Computed values

Task: estimate the DFT-r2SCAN result for Ga3B2As5 [Imm2, orthorhombic].
Answer: calculated energy gap 0.9 eV

Task: estimate the PET-MAD-S 1.6 (machine-learned potential) result for Al2ScPd2 [C2/m, monoclinic].
Answer: volume per atom 17 Å³ per atom

Q: What does TASK give for CaH4O2Br2 [C2/m]?
A: The calculated minimum direct band gap is 7.426 eV.

When unstrained ZnO (P63mc) is measured, the volume is 11.90 Å³/atom (293 K, diffraction).
Task: estimate the PET-MAD-S 1.6 (machine-learned potential) result for wurtzite ZnO ((10-10) biaxial strain, ε = -1.5%).
Answer: volume per atom 12 Å³ per atom

Q: What does rVV10 give for PdPt2TeS4Se [P1, triclinic]?
A: The volume per atom is 20 Å³ per atom.

Task: estimate the r²SCAN+SOC result for MgCdZnTe2Se [C2, monoclinic].
Answer: formation enthalpy -0.8 eV atom⁻¹

Task: estimate the DFT-r2SCAN result for wolframite-type GaTaO4 [P2/c, monoclinic] ((001) biaxial strain, ε = +1.2%) (remark: without LO-TO splitting).
Answer: highest Γ-point phonon frequency 825 1/cm

Q: What does AM05 give for CrAs2 [C2/m]?
A: The D(E) averaged from about 0.2 eV below to about 0.2 eV above E_F is 0.441 states/eV per atom.

Q: What does DFT-PBEsol give for LiCd2AlSe4 [I-4, tetragonal] (pressure: 2 GPa)?
A: The static dielectric constant is 9.

Task: estimate the DFT-r2SCAN result for GaAlBP3 [Imm2] (on the lattice of GaAlBAs3).
Answer: calculated minimum direct band gap 1.299 eV

Task: estimate the r²SCAN+D3(BJ) result for RhAsSe [P2_13, cubic] (remark: without LO-TO splitting).
Answer: highest Γ-point phonon frequency 281 1/cm

Q: What does rVV10 give for Sn2TiSe4Te2 [C2/m] (remark: doubtful: it relaxed to a cell whose proportions differ from the given one's by over 8%)?
A: The D(E) averaged from about 0.2 eV below to about 0.2 eV above E_F is 0.376 states/eV per atom, the Voigt–Reuss–Hill shear modulus is 10.27 GPa, the VRH-averaged elastic modulus E is 27.04 GPa and the ν (Hill average) is 0.317.

As measured, unstrained HgS (hexagonal, P3121) has a band gap of 2.0 eV (300 K).
Task: estimate the DFT (LDA) result for cinnabar (HgS) ((10-10) biaxial strain, ε = -4.5%).
Answer: calculated minimum direct band gap 1.181 eV

Task: estimate the DFT-PBEsol result for IrPt [R-3m, rhombohedral].
Answer: phonon-induced electrical resistivity parallel to the basal plane at room temperature 8.340 μΩ-cm, phonon resistivity ρ_ph parallel to c at room temperature 6.992 μΩ-cm, electron-phonon coupling constant λ 0.450 and electron mean free path (EMFP) at room temperature 5.910 nm

Q: What does DFT-r2SCAN give for CoInO4 [P2_1/c, monoclinic] (remark: without LO-TO splitting)?
A: The highest Γ-point phonon frequency is 698 1/cm.

Q: What does DFT-HSE06 give for CuAlTe2 [I-42d] (-1.6% biaxial strain in the (001) plane) (remark: without LO-TO splitting)?
A: The highest Γ-point phonon frequency is 333 1/cm.

Q: What does Hartree-Fock give for CuAlSeS [Cc, monoclinic]?
A: The calculated energy gap is 9.7 eV.

Task: estimate the GW (G0W0 from HSE06) result for Cs2AgTlF6 [Fm-3m, cubic].
Answer: calculated energy gap 3.7 eV

Task: estimate the OFR2 result for Sr2PtAuZn2Si4 [C222].
Answer: formation enthalpy -0.6 eV atom⁻¹

Task: estimate the DFT-r2SCAN result for Cd4SSe2Te [C2/m, monoclinic].
Answer: volume per atom 24 Å³ per atom

Task: estimate the r²SCAN+SOC result for InAl3P2Sb2 [Cm, monoclinic] ((001) biaxial strain, ε = -1%).
Answer: volume per atom 26 Å³ per atom

Q: What does DFT-r2SCAN give for KAgO [P4/nmm, tetragonal]?
A: The formation enthalpy is -0.6 eV atom⁻¹.

Task: estimate the DFT-r2SCAN result for Ba2CaNbO6 [C2/m] (-1.5% uniaxial strain along [100]).
Answer: D(E) averaged from about 0.2 eV below to about 0.2 eV above E_F 0.931 states/eV per atom, elastic strain energy 1.620 meV/atom and uniaxial stress σ (positive in tension) -2.208 GPa

In the lab, RuSn2 (I4/mcm) shows a volume of 19.37 Å³/atom (diffraction).
Q: What does optB86b-vdW give for RuSn2 [I4/mcm]?
A: The volume per atom is 20 Å³ per atom.

Task: estimate the rVV10 result for V2MoWO10 [P-4, tetragonal] (remark: not the ground state).
Answer: net spin moment 0.1 Bohr magnetons per atom

Q: What does DFT-r2SCAN give for TiIrAl4 [Cmmm]?
A: The D(E) averaged from about 0.2 eV below to about 0.2 eV above E_F is 0.611 states/eV per atom.

Q: What does DFT-r2SCAN give for Ta5NbC6 [P-62m] (remark: doubtful: the cell and its end members may not have kept one structure)?
A: The mixing energy relative to TaC and NbC in the P-62m structure is -15.52 meV/atom.

Task: estimate the DFT-PBEsol result for Sc4BiSb3S4 [I4mm, tetragonal].
Answer: lowest optical phonon frequency at Γ (imaginary shown as negative) 44.55 1/cm

Q: What does SCAN give for Ti2Ag [I4/mmm, tetragonal]?
A: The volume per atom is 17 Å³ per atom.

Q: What does HISS give for NiAs-type ScTe ((11-20) biaxial strain, ε = -1%) (remark: doubtful)?
A: The Fermi velocity averaged over the Fermi surface is 5.072 10⁵ m/s.

Task: estimate the DFT-r2SCAN result for ZrSnGe2O8 [Imm2, orthorhombic].
Answer: electron effective mass 0.30 m_0

In experiments on BaGeF6 (R-3m), the volume is 13.63 Å³/atom (diffraction).
Task: estimate the DFT-HSE06 result for BaGeF6 [R-3m, rhombohedral].
Answer: volume per atom 14 Å³ per atom